La$_4$Ru (C2/m); r2SCAN; volume 34.6 Å^3/atom
delafossite CuRhO$_2$ (R$\bar{3}$m); r2SCAN; volume 11.7 Å^3/atom [measured: volume = 11.71 Å³/atom (diffraction)]
Co$_9$Si$_4$B$_2$ (I$\bar{4}$2m), krypton interstitial defect; r2SCAN; relaxation volume of one Kr interstitial 27.3 Å^3; change in total magnetization of the cell upon insertion of one Kr atom 3.36 μB
(0001) Ba$_8$Ta$_7$O$_{24}$ surface (P3m1); r2SCAN; γ$_{surf}$ 0.54 J/m²
KSrP (Pnma); r2SCAN; volume 31.9 Å^3/atom
Pt2TiSi (Cmcm); r2SCAN; volume 15.0 Å^3/atom
Ce5Zr3O16 (C222), (221) surface; r2SCAN; γ$_{surf}$ 0.98 J/m²
LaMn6Sn2Ge4 (P6/mmm); r2SCAN (remark: the magnetic order is undecided); maximum atomic magnetic moment μ$_{max}$ 3.70 μB; magnetisation μ$_{0M}$ 0.00 T; abs((N_↑ − N_↓)/(N_↑ + N_↓)) at E$_F$ 0.00 %; lowest energy among non-FM spin configurations, referenced to FM -1 meV per magnetic atom
RbAgCO3 (Ibca); r2SCAN; mass density 4.47 g cm⁻³; energy above the convex hull of competing phases -40 meV/atom; cohesive energy per atom 4.68 eV/atom
(1 1 0) ZnMn$_3$Te$_4$ surface (P$\bar{4}$3m); r2SCAN+rVV10 (remark: perhaps lowered by a distortion); γ$_{surf}$ 0.56 J/m²
ZnGaAlO$_4$ (P4$_1$22); r2SCAN; volume 9.9 Å^3/atom
Cu$_2$CdSiSe$_3$S (Cm), neutral copper-site vacancy; r2SCAN; vacancy-induced change in total magnetic moment 0.00 μB
Hf$_3$SiC$_2$ (P6$_3$/mmc); r2SCAN; mass density 11.20 g cm⁻³; energy above the convex hull of competing phases 58 meV/atom; cohesive energy per atom 7.45 eV/atom; DOS at the Fermi level 0.27 per eV per atom
AgCuHgSnTe4 (I-4); r2SCANh; calculated VBM–CBM gap 0.31 eV
Mg$_3$Ni$_4$Si$_4$ (Immm), neutral nickel-site vacancy; r2SCAN; vacancy-induced change in total magnetic moment 0.00 μB
Ni$_2$BiS (I4/mmm); r2SCAN+rVV10; E$_f$ -0.20 eV/atom
Ta$_3$Al$_2$N (P4$_1$32); r2SCAN; magnetic moment per atom 0.00 μB per atom
NaPd$_2$Te$_3$ (P$\bar{3}$m1); r2SCAN+rVV10; elongation of the Wulff shape 1; Wulff shape flatness 2.78; fraction of the Wulff shape covered by the predominant {hkl} family 54 %; area-averaged γ of the equilibrium crystal shape (ECS) 0.462 J/m²; E$_f$ of a 5 nm nanoparticle -0.396 eV/atom; equilibrium morphology sphericity 0.79
orthorhombic TmFe2Al(001) surface (#51); RPBE; DFT-RPBE adsorption energy E$_{ads}$ of H -0.53 eV; ΔE_OH* (RPBE) -1.73 eV; H adsorption energy minus OH adsorption energy (RPBE) 1.20 eV
Sr$_5$Al$_6$O$_{14}$ (Cmc2$_1$); HSE06; volume 13.9 Å^3/atom
K$_5$La$_4$Si$_4$O$_{16}$F (I$\bar{4}$); r2SCAN; E$_f$ -3.19 eV/atom
HfCoNi (Imma); r2SCAN; elastic shear modulus 82 GPa; modulus of elasticity 214 GPa
(1 1 $\bar{1}$) AgGeSiP$_3$ surface (Cc); r2SCAN; γ$_{surf}$ 0.71 J/m²
La12Bi3TaO28 (C2/m); r2SCANh; calculated VBM–CBM gap 2.98 eV
Pr2Sn2O7 (Fd-3m); HSE06 (remark: 4f moments left out); magnetic moment per atom 0.00 μB per atom
LuWO$_4$ (P2/c); r2SCAN+rVV10; E$_f$ -2.97 eV/atom
GaSBr$_7$ (Pc); r2SCAN; calculated VBM–CBM gap 2.34 eV
(1 3 0) post-perovskite CaIrO$_3$ surface; RPBE; ΔE$_{ads}$ of undissociated H$_2$ at the RPBE level -0.32 eV
(1 7 0) YGe$_2$ surface (Cmmm); PBEsol; γ$_{surf}$ 0.84 J/m²
SbTeSe$_3$ (P2$_1$/m); HSE06; calculated VBM–CBM gap 0.00 eV
AlVO$_4$ (P$\bar{1}$); r2SCAN+U; formation energy of a surface O vacancy 4.66 eV
(10$\bar{1}$0) epsilon-Fe$_3$Ge surface; RPBE; DFT-RPBE adsorption energy E$_{ads}$ of H -0.49 eV; DFT-RPBE adsorption energy E$_{ads}$ of N -0.20 eV; RPBE adsorption energy of H relative to that of N -0.286 eV